DFT results

PET-OMAD-S (machine-learned potential) predicts that GaAl2N3 [P4/nmm] (at 20 GPa) has an orientation-averaged phonon thermal conductivity at 300 K of 40.63 W m⁻¹ K⁻¹, a κ<sub>L</sub> perpendicular to c at 300 K of 44.52 W m⁻¹ K⁻¹, a phonon thermal conductivity along the c-axis at 300 K of 32.84 W m⁻¹ K⁻¹ and an isotropic average of the lattice thermal conductivity tensor at 300 K in the absence of isotopic disorder of 41.01 W m⁻¹ K⁻¹.
DFT-PBEsol predicts that Al<sub>2</sub>Na<sub>2</sub>S<sub>3</sub>Se [C2] has a CBM effective mass of 0.26 m0.
DFT-r2SCAN predicts that Y2Ga3N5 [Imm2] has an aggregate shear-wave velocity V<sub>S</sub> of 3.596 km s⁻¹ and a Debye temperature from elastic wave velocities of 509.8 K.
PET-OMAD-S+D3(BJ) (machine-learned potential) predicts that 4H-SnS<sub>2</sub> (at 6 gigapascals) has an orientation-averaged phonon thermal conductivity at 300 K of 13.54 W m⁻¹ K⁻¹, a κ<sub>L</sub> perpendicular to c at 300 K of 16.96 W m⁻¹ K⁻¹, a phonon thermal conductivity along the c-axis at 300 K of 6.686 W m⁻¹ K⁻¹ and an isotropic average of the lattice thermal conductivity tensor at 300 K in the absence of isotopic disorder of 14.21 W m⁻¹ K⁻¹. Measurements on SnS2 (P-3m1) find a thermal conductivity of 3.45 W/(m K) (nanostructure, 16 nm, in the basal plane, 295 K, microfabricated thermoelectric measurement platform).
MS2 predicts that Sc4TiO4 [I4/m] has an average DOS within approximately ±0.2 eV of the Fermi level of 0.604 states/eV per atom.
optB88-vdW gives SnSeS<sub>4</sub> [P2/m] (remark: without LO-TO splitting) a maximum zone-center phonon frequency (no LO-TO splitting) of 327 1/cm.
DFT (LDA) gives Al<sub>2</sub>MgSe<sub>4</sub> [R-3m] a mean atomic volume of 23.4 A^3/atom.
DFT-PBEsol gives CdMgSe<sub>2</sub> [I-42d] a mean long-wavelength refractive index of 2.428.
DFT (LDA) predicts that L12 Rh<sub>3</sub>Ta (-2.4% strain applied along the [110] axis) has a mean atomic volume of 13.8 A^3/atom. As measured, unstrained Rh3Ta (Pm-3m) has a volume of 14.38 Å³/atom (diffraction).
N12 gives Pt<sub>2</sub>RbKCs<sub>2</sub>C<sub>4</sub> [Cm] (remark: doubtful: differences from other cells or methods may come from unequal k-meshes, smearings or other settings) a highest phonon frequency at q = 0 for the cell used in the calculation of 1888 1/cm.
DFT-PBEsol gives V<sub>5</sub>Si [Cmmm] (at 3 gigapascals) a mean atomic volume of 12.6 A^3/atom.
DFT-HSE06 gives Ga<sub>3</sub>AuSc<sub>2</sub> [P3m1] a lowest optical phonon frequency at Γ (imaginary shown as negative) of 97.20 1/cm.
DFT-r2SCAN predicts that CdPtV<sub>6</sub> [Pm-3] has a mean atomic volume of 14.2 A^3/atom.
PBEsol+D3(BJ) gives NaK<sub>2</sub>H<sub>2</sub>F [Cm] (+1.2% (001) biaxial strain) a calculated lowest direct band-gap energy E<sub>dir</sub> of 3.272 eV.
DFT-PBEsol gives Rb2CaSnO4 [P2/m] a harmonic mean of the directional hole effective masses of 1.286 m0, a shear modulus (VRH average) of 46.36 GPa, a modulus of elasticity (Hill average) of 117.1 GPa, a highest phonon frequency at q = 0 for the cell used in the calculation of 502.6 1/cm, a polycrystalline Poisson's ratio ν (Hill average) of 0.263 and a longitudinal sound velocity v<sub>l</sub> (polycrystalline) of 5.275 km s⁻¹.
PET-OMat-S (machine-learned potential) gives NaAu2Cl3 [I4/mmm] (remark: doubtful: it relaxed to a cell whose proportions differ from the given one's by over 8%) a formation enthalpy of -0.66 eV/atom.
optB88-vdW gives Ca4RuIrRh2N4 [Fmmm] an average DOS within approximately ±0.4 eV of the Fermi level of 0.466 states/eV per atom.
DFT-r2SCAN gives Zr6AgP2 [P-62m] a phonon-induced electrical resistivity parallel to the basal plane at 300 K of 124.4 μΩ-cm, a 300 K lattice-scattering resistivity along c of 49.84 μΩ-cm, an electron-phonon interaction constant lambda of 0.643 and an electron MFP at 300 K of 2.374 nm.
DFT-PBEsol predicts that AgScBa<sub>2</sub>O<sub>4</sub> [P4/mmm] has a harmonic mean of the directional hole effective masses of 0.868 m0, a shear modulus (VRH average) of 35.22 GPa, a modulus of elasticity (Hill average) of 93.73 GPa, an elastic stiffness coefficient c<sub>11</sub> of 173.9 GPa and an elastic stiffness coefficient c<sub>12</sub> of 50.79 GPa.
DFT-r2SCAN predicts that Al3GaC2O2 [Fmm2] (-0.8% uniaxial strain along [010]) has a low-frequency dielectric constant of 11.9.
DFT-PBEsol predicts that Pt<sub>2</sub>SeS [Fmmm] (-1.5% strain applied along the [100] axis) has a strain energy of 1.788 meV per atom and a uniaxial stress (+ tensile, − compressive) of -1.917 GPa.
MS-PBEl predicts that NiZr<sub>2</sub>Y [P4mm] has a mean atomic volume of 21.8 A^3/atom.
DFT-HSE06 gives NiAs-type BiPt a calculated E<sub>gap</sub> of 0.00 eV. Experimentally, BiPt (P63/mmc) has a band gap of 0 eV (B8_1, a metal, no gap).
optPBE-vdW gives BeAlSiP3 [Cc] a harmonic mean of the directional hole effective masses of 0.439 m0.
PET-MAD-S 1.6 (machine-learned potential) predicts that Ir<sub>2</sub>MoZr<sub>3</sub> [Cmmm] (remark: without LO-TO splitting) has a maximum zone-center phonon frequency (no LO-TO splitting) of 211 1/cm.
DFT (LDA) predicts that Na2LiO3 [Cm] (remark: doubtful: it includes the strain energy of another functional's geometry) has a formation energy referenced to the C2/m phases of LiO and NaO of 37.51 meV per atom.
MS0 predicts that Fr2SbIBr4 [I4mm] (remark: doubtful) has a harmonic mean of the directional hole effective masses of 2.824 m0.
revTPSS gives Mg<sub>2</sub>LiNTe [P4/mmm] a harmonic mean of the directional hole effective masses of 0.369 m0.
DFT-PBEsol gives Li6YLuAs4 [C2/m] a lowest optical phonon frequency at Γ (imaginary shown as negative) of 85.72 1/cm.
DFT-r2SCAN predicts that CsAcOSe [R3m] has a lowest optical phonon frequency at Γ (imaginary shown as negative) of 44.61 1/cm, a relative permittivity ε<sub>r</sub> (electronic contribution, averaged over directions) of 4.336, a mean long-wavelength refractive index of 2.082 and a Δn (n<sub>e</sub> − n<sub>o</sub>) of -0.080.
r2SCAN+D3(BJ) gives Bi<sub>2</sub>Te<sub>3</sub> [C2/m] a shortest distance between bismuth and a neighbouring atom of 2.941 Å.
MACE-MPA-0 (machine-learned potential) predicts that Ba2Lu2O5 [P4/mmm] (+3% biaxial strain in the (001) plane) has a mean atomic volume of 18.2 A^3/atom.